DFT results

CaNbNO2 in I4cm
functional: HISS
maximum zone-centre phonon frequency ω<sub>max</sub> of the modelled cell: 1003 cm⁻¹

In4AlP4As in Imm2, -1.5% biaxial strain in the (010) plane
functional: HSE06
calculated smallest valence-to-conduction band gap at the same k-point: 1.567 eV
elastic strain energy: 5.022 meV/atom
mean in-plane stress σ<sub>∥</sub> (positive = tensile): -2.156 GPa

CdSn<sub>3</sub> in I4/mmm, lattice parameters set to InSn<sub>3</sub> values
functional: HSE06
calculated band gap E<sub>g</sub>: 0.00 eV

MoP in I4<sub>1</sub>md
functional: WC
calculated band gap E<sub>g</sub>: 0.00 eV
measured: MoP (P-6m2): band gap 0 eV (a metal, no gap)

Cr<sub>4</sub>Ga in I4/m
functional: PBEsol
calculated band gap E<sub>g</sub>: 0.00 eV

Ba<sub>2</sub>YO<sub>3</sub>F in P4/nmm
functional: SevenNet-l3i5 (machine-learned potential)
wavenumber of the lowest-lying optical phonon at the Brillouin zone centre (negative if imaginary): -28.41 cm⁻¹

Zr<sub>3</sub>S<sub>5</sub>Te in P3m1, -1.5% strain applied along the [11-20] axis
functional: r2SCAN+SOC
mean density of states in a window of roughly ±0.2 eV centred on E<sub>F</sub>: 0.194 states/eV per atom

ordered Mg<sub>0.2</sub>Cd<sub>0.4</sub>Zn<sub>0.4</sub>S in Imm2
functional: HSEsol
electron effective mass m*: 0.20 m₀

Lu3ScN2O3 in Cm
functional: r2SCAN
average distance from Lu to its 3 nearest neighbors: 2.192 Å
average distance from Sc to its 3 nearest neighbors: 2.078 Å

ordered Ge<sub>0.2</sub>Si<sub>0.8</sub> in C2/m
functional: r2SCAN
calculated band gap E<sub>g</sub>: 0.75 eV
measured: Ge0.2Si0.8 (alloy, amorphous): optical gap 1.62 eV (film, hydrogenated (a-Si1-xGex:H), glow discharge)

LiHfPtIn in F-43m
functional: PBEsol
remark: without LO-TO splitting
ω<sub>max</sub>(Γ): 377 cm⁻¹

IrAgCuAl in F-43m
functional: PBEsol
bulk modulus K: 187 GPa

TiCo2In in Fm-3m
functional: PBEsol
wavenumber of the lowest-lying optical phonon at the Brillouin zone centre (negative if imaginary): 200.9 cm⁻¹

InGa<sub>3</sub>NAs<sub>3</sub> in Pm, +2% (010) biaxial strain
functional: r2SCAN
mean density of states in a window of roughly ±0.2 eV centred on E<sub>F</sub>: 0.045 states/eV per atom
elastic strain energy: 9.070 meV/atom
mean in-plane stress σ<sub>∥</sub> (positive = tensile): 3.401 GPa

Zr2NbMoC3 in R3m
functional: PBEsol
mean atomic volume: 12.8 A^3/atom

TiHgSe<sub>2</sub> in R3m
functional: WC
mean density of states in a window of roughly ±0.2 eV centred on E<sub>F</sub>: 0.268 states/eV per atom
Fermi velocity averaged over the Fermi surface: 3.926 10⁵ m/s

Ba<sub>2</sub>SrSO<sub>6</sub> in Fm-3m, pressure: 4.5 GPa
functional: PBEsol
mean atomic volume: 13.0 A^3/atom

Nb<sub>3</sub>Au in P4/mmm
functional: LDA
calculated band gap E<sub>g</sub>: 0.00 eV
measured: Nb3Au (Pm-3n): band gap 0 eV (a metal, no gap)

LaHg3Al in I4mm
functional: PBEsol
mean density of states in a window of roughly ±0.2 eV centred on E<sub>F</sub>: 0.423 states/eV per atom

ordered Sr<sub>0.5</sub>Ca<sub>0.5</sub>SnTe<sub>1.5</sub>S<sub>0.5</sub> in Pm
functional: PET-OMat-S (machine-learned potential)
bulk modulus K: 29 GPa

HfRuCoP<sub>2</sub> in I-4m2
functional: PBEsol
mean density of states in a window of roughly ±0.2 eV centred on E<sub>F</sub>: 0.430 states/eV per atom
isotropic shear modulus μ (Hill approximation): 94.17 GPa
aggregate Young's modulus Y (VRH): 248.9 GPa
elastic stiffness constant C<sub>11</sub>: 354.5 GPa
elastic stiffness constant C<sub>12</sub>: 149.6 GPa
elastic stiffness constant C<sub>13</sub>: 175.1 GPa

CaPdF<sub>5</sub> in C2/c
functional: r2SCAN
mean atomic volume: 15.3 A^3/atom

Cu4Si in Im-3m
functional: r2SCAN+SOC
mean density of states in a window of roughly ±0.2 eV centred on E<sub>F</sub>: 0.236 states/eV per atom

CsCdSbCl<sub>6</sub> in P312
functional: r2SCAN+D3(BJ)-ATM
E<sub>f</sub>: -1.47 eV atom⁻¹

CdAlSbSe in R3m
functional: optB88-vdW
electron effective mass m*: 0.07 m₀

RePd<sub>8</sub> in I4/mmm
functional: AM05
mean density of states in a window of roughly ±0.2 eV centred on E<sub>F</sub>: 1.091 states/eV per atom

ZrTaO<sub>4</sub>F in P222<sub>1</sub>
functional: r2SCAN
maximum zone-centre phonon frequency ω<sub>max</sub> of the modelled cell: 918.1 cm⁻¹

Ni<sub>4</sub>In<sub>5</sub>Sn<sub>3</sub> in P-43m
functional: r2SCAN
E<sub>f</sub>: -0.20 eV atom⁻¹

LiLa<sub>2</sub>AuO<sub>2</sub>Te<sub>2</sub> in P-4m2, -0.75% (001) biaxial strain
functional: PBEsol
elastic strain energy: 0.904 meV/atom
mean in-plane stress σ<sub>∥</sub> (positive = tensile): -0.932 GPa

ScBrI<sub>2</sub> in C2/m, pressure: 1.5 GPa
functional: rVV10
mean atomic volume: 33.0 A^3/atom

ordered Ta<sub>0.5</sub>Nb<sub>1.5</sub>Se in P4mm, +3% (001) biaxial strain
functional: HSE06+D3(BJ)
remark: without LO-TO splitting
ω<sub>max</sub>(Γ): 277 cm⁻¹

Ca2IrInN in P4/mmm
functional: rMS-RPBEl
mean density of states in a window of roughly ±0.4 eV centred on E<sub>F</sub>: 0.472 states/eV per atom